Calculated properties

Sr6TeS4Se [C2/m, No. 12] by MACE-MPA-0 (machine-learned potential) → bulk elastic modulus 42 GPa
BaCaTa2O6 [P4/mmm], neutral Ca vacancy, 40-atom cell, from the pure elements by GAM (remark: doubtful: it includes the strain energy of another functional's geometry) → energy of formation -0.65 eV
AlZn4La5 [P4/mmm, No. 123], (101) surface plane, 10.9 Å film by HSE06 (remark: doubtful: it includes the strain energy of another functional's geometry) → E_surf 1.05 J/m²
Cs2PtIClBr2 [Pm] by PET-OMat-S (machine-learned potential) → bulk elastic modulus 8 GPa
L21 AlTiZr2, (110) surface plane, 7.2 Å film by r²SCAN+D3(BJ)-ATM → total magnetic moment per atom 0.79 μ_B/atom
ordered TiPdNiIn0.5Al0.5 [P-4m2, No. 115], Fe atom occupying a Pd lattice site (FePd), 1 in 8 by HSEsol → DOS within ~0.4 eV of EF 0.514 states/eV per atom
ordered Rb2K0.5Na0.5As [P-6m2, No. 187] by PBEsol → DOS within ~0.4 eV of EF 0.588 states/eV per atom
chalcopyrite GaAgS2 [I-42d, No. 122], Ge atom occupying a S lattice site (GeS), 1 in 16 by DD-PBE0 → theoretical HOMO-LUMO energy gap ΔEHL 0.870 eV
Zn5Be2S4Se3 [R3m, No. 160], neutral Zn self-interstitial (Zn_i), 56-atom cell, from the pure elements by PBEsol → energy of formation 3.55 eV
ordered LiAl0.5Ga0.5Te1.25Se0.75 [P1, No. 1] by HSE06 → theoretical band gap 2.74 eV
AgPtZrMg [F-43m, No. 216] by PBEsol → heat of formation -0.58 eV atom⁻¹
kesterite SnZnCu2Se4, Ir atom occupying a Sn lattice site (IrSn), 12.5% Ir by LDA → theoretical HOMO-LUMO energy gap ΔEHL 0.000 eV
Sn3AsTe2 [P-1], Se substituting for Te, 1 in 12 by HSE06 → DOS within ~0.4 eV of EF 0.366 states/eV per atom
GaAl2P3 [C2221] by HSE06 → volume 20.5 Å³/atom
FeAl3 [P42/mnm] by r²SCAN-L → photon energy at which the absorption coefficient reaches 10 μm⁻¹ 1.010 eV, R at 589 nm 49.01 %, 589 nm refractive index 4.844, Im(ñ) at 589 nm 1.961, 193 nm refractive index 1.023, Im(ñ) at 193 nm 2.670
Pd, (111) surface plane, 4.5 Å film by optB88-vdW → workfunction 5.36 eV; vs measured: work function = 5.44 eV ((111) face)
Au2Ti [I4/mmm, No. 139], Ta atom occupying a Ti lattice site (TaTi), 1 in 9 by MACE-MPA-0 (machine-learned potential) → substitution energy 1.35 eV
TiNb2Pt [P42/mmc] by vdW-DF3-opt1 → DOS within ~0.4 eV of EF 0.920 states/eV per atom
ordered YAs0.2Sb0.8 [I4/mmm, No. 139], (100) surface plane, 8.6 Å film by HSE12 (remark: doubtful: it includes the strain energy of another functional's geometry) → E_surf 1.13 J/m²
Rh3Si [I4/mcm], (101) surface, 10.8 Å film by LDA → workfunction 5.20 eV
SrH4N2 [I41/amd, No. 141], (001) surface plane, 13.6 Å film by WC (remark: doubtful: it includes the strain energy of another functional's geometry) → E_surf 0.36 J/m²
Sc3Cu4Sn2 [P31m], neutral Sn-on-Sc antisite, 27-atom cell, from the pure elements by HSE06 (remark: doubtful: it includes the strain energy of another functional's geometry) → energy of formation 2.09 eV
V2NbC2 [R-3m, No. 166], neutral missing vanadium atom (Va_V), 35-atom cell, from the pure elements by BEEF-vdW (remark: doubtful: it includes the strain energy of another functional's geometry) → energy of formation 3.87 eV
ordered Cu2CdSiTe1.5Se2.5 [Cm, No. 8] by OFR2 (remark: doubtful: it includes the strain energy of another functional's geometry) → heat of formation -0.22 eV atom⁻¹
Ga2Ag3Ca [P6/mmm, No. 191], Si atom occupying a Ga lattice site (SiGa), 1 in 12 by PBEsol → substitution energy 0.43 eV
Mo3S5Te, Se substituting for S (site 3 of 5) in a sheet, 1 in 15 by GFN1-xTB (tight binding) → theoretical largest gap near EF 1.334 eV, theoretical HOMO-LUMO energy gap ΔEHL 1.334 eV
ordered In0.8Al0.2As0.6Sb0.4 [R3m, No. 160], Se atom occupying a Sb lattice site (SeSb) (next to 4 In), 1 in 8 by HSE06 → DOS within ~0.4 eV of EF 0.109 states/eV per atom
PdCuTa10 [P-1, No. 2] by PBEsol → vL (polycrystal) 4.275 km/s, polycrystalline shear wave velocity 2.002 km/s, Debye temperature ΘD from the average sound velocity 260.9 K
GaPdLa2 [P4/mmm, No. 123] by PET-OMat-S (machine-learned potential) → bulk elastic modulus 58 GPa
Bi2Ti [I4/mcm, No. 140], (101) surface plane, 6.7 Å film by optB86b-vdW → DOS within ~0.2 eV of EF 0.772 states/eV per atom
Zn5Cu6Ge [P2/m, No. 10], (001) surface plane, 6.4 Å film by r²SCAN → E_surf 1.17 J/m²
TiCoGe [Pnma] by r²SCAN → crystallographic density Dx 7.312 g/cm³, nearest-neighbor distance averaged over all atoms 2.437 Å, unit-cell parameter a 6.204 Å, lattice constant b 3.779 Å, cell length c 6.953 Å, average distance from Ti to its 16 nearest neighbors 2.916 Å